[PBE0@PBE] tetragonal silicon ditelluride (SiTe2) (I-42d), (110) slab, 15.5 Å film: ionisation energy = 6.21 eV
[PET-OMAD-S (machine-learned potential)] CaHgSb (P-62m), (10-10) surface, 13.8 Å film: surface formation energy = 0.31 J m-2
[PW91] tetragonal Hf2N2O (I4/mmm), (101) slab, 11.2 Å film: ionisation energy = 5.04 eV
[r²SCAN] Cr2O3 (R-3c), Sn substituting for Cr, 1 in 16 (remark: doubtful: the moment doesn't fit the electron count, so bands are partly filled on this k-mesh): net spin magnetic moment per cell = 3.552 μB, largest single-site spin moment (m_max) = 2.912 μB
[GGA-PBEsol] Fe4SbAs (P4mm): net magnetic moment μ = 1.16 Bohr magnetons per atom
[vdW-DF-cx] SnGeSe2 (P21/m) (remark: doubtful: it includes the strain energy of another functional's geometry): formation energy = -0.40 eV/atom
[HSE] hexagonal indium(II) telluride (InTe) (P6_3/mmc): computed direct band gap = 1.079 eV [experiment: InTe (P63/mmc): band gap = 2.1 eV (film, 1 layer, scanning tunnelling spectroscopy)]
[HSE06+D3(BJ)] carbon (C), nanosheet (remark: doubtful): workfunction = 4.31 eV
[PET-OMat-S (machine-learned potential)] B20 ruthenium monosilicide, substitutional Fe on the Ru site (FeRu), 1 in 32: energy of substitution = 0.38 eV
[GGA-PBEsol] hexagonal AlCoZr6Sb (P-62m): mean atomic volume = 20.1 Å3/atom
[GGA-PBEsol] tetragonal Ga2Ta3 (P4/mbm), (100) slab, 3.4 Å film: mean nearest-neighbor separation = 2.695 Å, z_max − z_min of the slab's atomic positions = 2.536 Å, minimum nearest-neighbour distance = 2.686 Å
[r²SCAN] Sn2Ge3SeTe4 (Cm), (010) surface, 6.3 Å film (remark: doubtful: the k-mesh, or the interpolation on it, may be too coarse): E_vac − E_CBM = 4.17 eV
[vdW-DF-C09] trigonal TiSiC2 (P3m1), (11-20) slab, 6.4 Å film: ionisation energy = 4.13 eV
[LDA] cubic NiNbSi (F-43m), (110) slab, 5.9 Å film: mean nearest-neighbor separation = 2.350 Å, z_max − z_min of the slab's atomic positions = 4.078 Å, minimum nearest-neighbour distance = 2.302 Å
[HSE06+D3(BJ)] rhombohedral HgCdSeTe (R3m), (11-20) slab, 8.9 Å film: computed direct band gap = 1.565 eV
[LDA (VWN)] monoclinic VTiS4 (P2/m), nanosheet, 1 layer: computed electronic band gap = 0.00 eV
[PBE+D3(BJ)] cubic GaAl3Sb4 (P-43m): bulk modulus = 54 GPa
[GGA-PBE] NiAs-type nickel sulphide, (10-10) slab, 8.8 Å film: workfunction = 5.16 eV
[GGA-PBEsol] TiO2 (P3221), (10-11) surface, 7.8 Å film: E_vac − E_CBM = 4.50 eV [experiment: TiO2 (rutile, P42/mnm): electron affinity = 4 eV]
[GGA-PBEsol] orthorhombic WTiGe2Si2 (F222), (110) slab, 8.2 Å film: surface formation energy = 2.12 J m-2
[r²SCAN] monoclinic caustic soda: mean atomic volume = 10.5 Å3/atom [experiment: volume = 10.98 Å³/atom (diffraction)]
[vdW-DF2] wurtzite boron nitride (remark: doubtful: it includes the strain energy of another functional's geometry): formation energy = -1.34 eV/atom [experiment: formation enthalpy = -262 kJ/mol (w-BN (wurtzitic), 298 K, derived from measured w-BN to h-BN transformation enthalpy, differential scanning calorimetry)]
[GGA-PBEsol] Ni2GeSi (P21/m), (010) surface, 6.8 Å film: workfunction = 4.77 eV
[r²SCAN] orthorhombic NbTaN2 (Cmc2_1): cell length a = 5.762 Å, b = 5.889 Å, unit-cell parameter c = 5.100 Å
[AM05] rutile-type rhodium(IV) oxide: density of states N(E) averaged over approximately EF ± 0.4 eV = 0.562 states/eV per atom
[HSE06+D3(BJ)] Rb2SnO2 (P212121), (100) surface, 5.9 Å film: computed electronic band gap = 2.61 eV
[LDA] trigonal GaInAs2 (P3m1), neutral vacant In site (VIn) (site 3 of 3), 36-atom cell (remark: doubtful: the moment doesn't fit the electron count, so bands are partly filled on this k-mesh): net spin magnetic moment per cell = 0.596 μB, largest single-site spin moment (m_max) = 0.093 μB
[PBE+D3] trigonal Ga3InSe3S (P3m1), substitutional Cl on the Se site (ClSe) (site 1 of 3), 1 in 12 (remark: doubtful: the moment doesn't fit the electron count, so bands are partly filled on this k-mesh): net spin magnetic moment per cell = 0.556 μB, largest single-site spin moment (m_max) = 0.100 μB
[HSE06@PBE] orthorhombic silicon(IV) oxide (SiO2) (Pna2_1), (100) slab, 10.2 Å film: E_vac − E_CBM = 4.00 eV [experiment: SiO2 (amorphous): electron affinity = 0.9 eV (298 K)]
[r²SCAN] orthorhombic RuTiO4 (Cmmm): density of states N(E) averaged over approximately EF ± 0.4 eV = 0.374 states/eV per atom, electron spin polarization in an energy window around EF = -82.16 %, largest single-site spin moment (m_max) = 1.144 μB
[r²SCAN+D3(BJ)-ATM] 1T-titanium(IV) selenide (P-3m1): density of states N(E) averaged over approximately EF ± 0.4 eV = 0.233 states/eV per atom
[LAK] AlBAs2, (11-20) thin film, about 9 Å thick ({110} on the underlying cubic axes): ionisation energy = 5.20 eV